CuPd2Fe (P4/mmm, #123), uniaxial strain ε = +0.75% along [001] by r²SCAN+rVV10 => net moment 0.94 μB per atom
PtRh2Cu3 (P3m1, #156), with the lattice vectors of Ru3Rh2Pt by LDA => net moment 0.00 μB per atom
ReNb2ZrS8 (P3m1, #156) by LDA (remark: doubtful) => net moment 0.00 μB per atom
NiPt7 (Fm-3m, #225) by LAK (remark: doubtful) => net moment 0.55 μB per atom
Y2CrN (R-3m), +3% biaxial strain in the (0001) plane by r2SCAN => net moment 0.77 μB per atom
AlCoRuNi (Pmmm) by PBEsol => net moment 0.62 μB per atom
Ga4Co3Mn (P4/mmm, #123) by HSE06 => net moment 0.88 μB per atom
Ag4V (C2/m, #12) by HSE06 => net moment 0.00 μB per atom
paramontroseite VO2 (Pnma, #62) by TPSS => net moment 0.33 μB per atom
Rh10NiPt (I4/mmm) by PBEsol => net moment 0.07 μB per atom
D019 Fe3Sn (P63/mmc), -1.2% biaxial strain in the (0001) plane by SCAN+rVV10 => net moment 1.94 μB per atom [experiment: unstrained Fe3Sn (P63/mmc): saturation moment per atom 1.7 μB (single crystal, 2 K, SQUID magnetometry)]
Li7Co (I4/mmm, #139) by r2SCAN => net moment 0.21 μB per atom